hexagonal TiS (#194)
functional: MACE-MPA-0 (machine-learned potential)
volume per atom: 14.8 Å^3/atom
lab value: volume = 15.18 Å³/atom (diffraction)

body-centered tetragonal ZnO, (100) surface, 11.1 Å thick
functional: WC
remark: doubtful: it includes the strain energy of another functional's geometry
γ_surf: 0.67 J m-2

delafossite PdCoO2 (R-3m), Cl substituting for O, 1 in 14
functional: PBE
length of lattice vector a: 2.892 Å
lattice constant c: 18.18 Å
mean distance between the dopant and its 4 nearest neighbours: 2.133 Å
change in average atomic volume: 4.029 %

PbHg2SeTe2 (Cm)
functional: PBEsol
conduction-band effective mass: 0.16 m_0

monoclinic WZnO4 (#15), 2D sheet, 2-layer
functional: PBE+D3(BJ)
avg. NN distance rNN: 1.855 Å
z_max − z_min of the atomic positions: 10.92 Å
average interlayer spacing: 6.457 Å

trigonal ScGe2SbSe5 (#156), 2D sheet, number of layers: 1
functional: PET-OMat-S (machine-learned potential)
remark: doubtful: it includes the strain energy of another functional's geometry
ΔHf: -0.61 eV atom⁻¹

Mo2WVS8 (Pmm2)
functional: PBE+D3(BJ)
volume per atom: 17.0 Å^3/atom

anhydrite II (CaSO4), Ag_Ca, site fraction 1/8
functional: PET-OMat-S (machine-learned potential)
ΔE_sub: 7.58 eV

AgYO2 (P63/mmc), neutral Ag vacancy, 32-atom cell, from the pure elements
functional: MACE-MPA-0 (machine-learned potential)
defect formation enthalpy ΔHf: 0.62 eV

orthorhombic PtRhO4 (#65), (010) surface, 12.8 Å thick
functional: PBE
electron work function: 6.55 eV

orthorhombic ordered SnS0.5Se0.5 (#31), Al_Sn (next to 3 Se), 6.25% Al substitution
functional: LDA
calculated widest band gap in the vicinity of the Fermi level: 0.255 eV
calculated HOMO-LUMO gap: 0.000 eV

monoclinic ordered Sn0.125Si0.875 (#6), neutral Va_Sn, -1% biaxial strain in the (001) plane ({10-10} of the parent hexagonal lattice), 32-atom supercell, Sn-rich conditions
functional: PET-MAD-S 1.6 (machine-learned potential)
defect formation enthalpy ΔHf: 2.59 eV